As measured, Ni (Fm-3m) has an ordered moment of 0.6 μB (for Ni, reduced to saturation at 0 K).
Task: estimate the DFT-PBEsol result for Ni (Im-3m).
Answer: electronic DOS g(EF) 1.564 states/eV per atom, average vF 2.918 10⁵ m/s, spin polarization near EF -56.16 % and largest single-site spin moment (m_max) 0.549 μB

Q: What does rev-vdW-DF2 give for TaNbCN (Cm)?
A: The electronic DOS g(EF) is 0.533 states/eV per atom and the average vF is 3.516 10⁵ m/s.

Task: estimate the DFT-PBE result for ThCr2Si2-type BaNi2As2.
Answer: electronic DOS g(EF) 0.771 states/eV per atom

Q: What does DFT (r2SCAN) give for monoclinic iron niobium selenide FeNbSe4 (Cm, monoclinic) (biaxial ε∥ = +0.5%, (100) plane)?
A: The electronic DOS g(EF) is 0.240 states/eV per atom.

Q: What does DFT-PBE give for orthorhombic Ti2TaNbSi2Ge2 (Pmm2, orthorhombic)?
A: The electronic DOS g(EF) is 0.503 states/eV per atom.

Q: What does DFT (r2SCAN) give for Mn3Pt (P63/mmc) (+3% uniaxial strain along [1-100])?
A: The electronic DOS g(EF) is 0.452 states/eV per atom.

Task: estimate the DFT-PBEsol result for hexagonal SiSn (P63/mmc, hexagonal).
Answer: electronic DOS g(EF) 0.512 states/eV per atom and average vF 9.744 10⁵ m/s

Task: estimate the rev-vdW-DF2 result for trigonal Si7C (P3m1, trigonal) (uniaxially strained by +1.6% along [11-20], zero transverse strain).
Answer: electronic DOS g(EF) 0.058 states/eV per atom

Task: estimate the DFT-PBE result for layered LiMoO2 (R-3m, rhombohedral).
Answer: electronic DOS g(EF) 0.235 states/eV per atom and average vF 7.431 10⁵ m/s

Task: estimate the DFT-PBEsol result for rock-salt VC (Fm-3m).
Answer: electronic DOS g(EF) 0.554 states/eV per atom and average vF 4.758 10⁵ m/s

Q: What does DFT-PBEsol give for orthorhombic Fe4Se3Te (Pmm2, orthorhombic) (biaxial ε∥ = +1%, (001) plane)?
A: The electronic DOS g(EF) is 1.030 states/eV per atom, the largest single-site spin moment (m_max) is 1.975 μB and the mean in-plane stress σ∥ (positive = tensile) is 1.470 GPa.

When unstrained MnS (α, Fm-3m) is measured, the ordered moment is 5 μB (for Mn, 4.2 K).
Task: estimate the DFT-PBE result for hexagonal manganese sulfide MnS (P63/mmc, hexagonal) (sheared by +3.38% between the [1-100] and [0001] axes).
Answer: electronic DOS g(EF) 0.026 states/eV per atom, largest single-site spin moment (m_max) 3.877 μB, strain energy per atom 1.875 meV/atom and σ_shear 1.095 GPa